Calculated properties

At the r2SCAN+rVV10 level, the (011) surface of Pt4Te3I4 [#2] shows an E_vac − E_CBM (semilocal DFT) of 4.70 eV and an ionization potential (semilocal DFT) of 5.38 eV. At the r2SCAN level, Zr16SiAs15 [#229] shows a G of 69 GPa and a Young's modulus of 175 GPa. According to r2SCAN+rVV10, eta-Pd2Zr4O has a ΔHf of -1.26 eV/atom. At the HSE06+D3 level, Ga5Yb3O12 [#230] shows a ΔHf of -2.66 eV/atom. At the r2SCAN+rVV10 level, Na3Ti2Si2O12P [#9] shows a G of 60 GPa and a Young's modulus of 153 GPa. At the r2SCAN+rVV10 level, the (105) surface of Sc5Sb4Se [#71] shows an electron work function of 3.99 eV. According to r2SCAN, the (001) surface of VHfGe [#139] has an energy of fluorine adsorption with the regularized-restored SCAN (r²SCAN) functional of -2.693 eV. According to a fit to the RPA's screening (on r2SCAN's bands), VAgCs2S4 [#70] has a reciprocal screening length of 1.21 Å⁻¹. At the r2SCAN level, Fe6HfGe4Si2 [#191] shows a ΔHf of -0.26 eV/atom. Experiment gives Gd2O2S (P-3m1) an optical gap of 4.6 eV (roughly, at an unstated temperature). According to HSE06, Gadox (gadolinium oxysulfide) has a calculated band gap Eg of 4.11 eV. At the r2SCAN level, AlTa7 [#229] shows a calculated band gap Eg of 0.00 eV. According to r2SCAN, the (100) surface of IrScSr2O6 [#12] has a surface energy per unit area of 1.35 J m-2. According to r2SCAN+rVV10, Bi2Mg2Ba [#164] has a ΔHf of -0.79 eV/atom. At the r2SCAN level, Pt3RhSi8 [#221] shows a net magnetization of 0.00 Bohr magnetons per atom. According to r2SCAN+rVV10, WBSe [#166] has a G of 50 GPa and a Young's modulus of 126 GPa. According to r2SCAN+U, Ni3Tl2F8 [#166] has a calculated smallest direct band-gap energy Eg,dir of 4.20 eV. According to r2SCAN+rVV10, PbCdLi6 [#166] has an elongation of the equilibrium morphology of 1, a particle flatness (Wulff model) of 1.01, a weighted surface energy of the Wulff shape of 0.696 J m-2, an E_f of a 5 nm nanoparticle of -0.175 eV/atom and a sphericity of the equilibrium crystal shape of 0.97. According to r2SCAN, the (10-2) surface of ZrHfO [#14] has a surface energy per unit area of 1.91 J m-2. At the r2SCAN+U level, Nb18Ti5FeO36 [#143] (remark: the magnetic order is undecided) shows a net magnetization of 0.07 Bohr magnetons per atom. According to r2SCAN+rVV10, ScGa2 [Cmmm] (remark: with most of the surface rearranged) has an elongation of the equilibrium morphology of 1.03, a particle flatness (Wulff model) of 1.16, a proportion of the equilibrium particle surface occupied by the dominant facet type of 21 %, a weighted surface energy of the Wulff shape of 1.369 J m-2, an E_f of a 5 nm nanoparticle of -0.404 eV/atom and a sphericity of the equilibrium crystal shape of 0.95. At the r2SCAN level, the (11-21) surface of CaNi5 [P6/mmm] (no spin) shows a surface energy per unit area of 1.90 J m-2. At the r2SCAN+rVV10 level, Rb3Au3Bi2 [R-3m] shows a G of 9 GPa and a Young's modulus of 25 GPa. At the r2SCAN level, the (110) surface of OsPa [#221] shows a surface energy per unit area of 1.05 J m-2. According to r2SCAN, Y2LaGe4 [#71] has a mean formation energy of a set of vacancies of 0.81 eV. In experiments on InP (F-43m), the ionisation energy is 5.7 eV (photoemission threshold). At the r2SCAN+rVV10 level, the (10-10) surface of wurtzite indium phosphide [#186] shows a valence band maximum below the vacuum level of 5.35 eV. According to r2SCAN, the (201) surface of Nd2O4 [#12] has a surface energy per unit area of 1.00 J m-2. At the HSE06 with spin-orbit coupling where it matters, at 300 K level, chalcopyrite BeSiAs2 [I-42d] shows a m*_DOS,h (HSE06) of 0.61 m_0. According to r2SCAN, interstitial B in Sc4HfN5 [Immm] has a binding energy for single-B insertion of -4.81 eV, a ΔV on adding one B atom of 7.8 Å³ and a B-induced change in net cell magnetic moment (one atom added) of 0.00 μB. According to derived from HSE06, and from the study of self-trapping (r2SCAN+rVV10, with the carrier's self-interaction removed), with any spin-orbit correction, rock-salt barium oxide has a calculated separation of the self-trapped hole level from the CBM (any SOC correction included in the gap) of 2.08 eV. According to r2SCAN, PdSe [P42/m] has an elongation of the equilibrium morphology of 1.07, a particle flatness (Wulff model) of 1, a proportion of the equilibrium particle surface occupied by the dominant facet type of 24 %, a weighted surface energy of the Wulff shape of 0.76 J m-2, an E_f of a 5 nm nanoparticle of -0.272 eV/atom and a sphericity of the equilibrium crystal shape of 0.97. According to r2SCAN, ordered InSb0.5P0.5 [#122] has a bulk elastic modulus of 54 GPa. At the r2SCAN level, Nb2OF8 [#13] shows a cell volume per atom of 15.9 A^3/atom.